Simulation summary

- LaCuO2 in #194: PBEsol calculated minimum direct energy gap 2.401 eV
- Fe7Pt in #229: PBEsol frequency of the lowest Γ-point optical mode (negative values denote imaginary frequencies) 122.3 cm^-1
- Ga3AlBP5 in #160, -2.25% axial strain in the [11-20] direction: HSE06 frequency of the lowest Γ-point optical mode (negative values denote imaginary frequencies) 63.78 cm^-1
- MoNiGa in #74: optB86b-vdW electronic DOS in a window of about ±0.2 eV centered on the Fermi energy 0.564 states/eV per atom
- ordered In0.75Ga0.25Sb in #38: r2SCAN+D3(BJ)-ATM calculated band gap 0.00 eV
- ZnO in P3m1: PBEsol (remark: without LO-TO splitting) highest optical phonon frequency at Γ 538 cm^-1 [expt.: ZnO (P63mc): highest zone-centre phonon 552 cm⁻¹ (the silent B1 mode, at 10 K, by inelastic neutron scattering, on a single crystal)]
- IrPS in #198: HSE06 calculated band gap 2.67 eV
- MgLa2 in #139: PBEsol formation energy from the elements -0.04 eV per atom